Calculations on ScSe2 (P-1, No. 2) with r2SCAN+D3(BJ) yield an atomic volume of 25.1 Å³ per atom. Calculations on Tl2MnBr4Cl2 (I4/mmm, No. 139) with LDA yield an atomic volume of 24.9 Å³ per atom. Calculations on Cd2Hg3S2Te3 (Cm, No. 8) with PET-OMat-S+D3(BJ) (machine-learned potential) yield an atomic volume of 31.0 Å³ per atom. With GGA-PBEsol, we obtain for Fe4Ga3Ge (P4/mmm, No. 123) an atomic volume of 11.6 Å³ per atom. Calculations on Cs3RbNa2As2 (P3m1, No. 156) with GGA-PBEsol yield an atomic volume of 38.0 Å³ per atom. With PET-OMat-S (machine-learned potential), we obtain for Ta2IrAl3 (P63/mmc, No. 194) an atomic volume of 15.5 Å³ per atom. Calculations on zincblende InP with r²SCAN yield an atomic volume of 25.7 Å³ per atom. Measurements on it find a volume of 25.27 Å³/atom (diffraction). Calculations on HfZr3Pd2 (P4mm) with GGA-PBEsol yield an atomic volume of 19.3 Å³ per atom.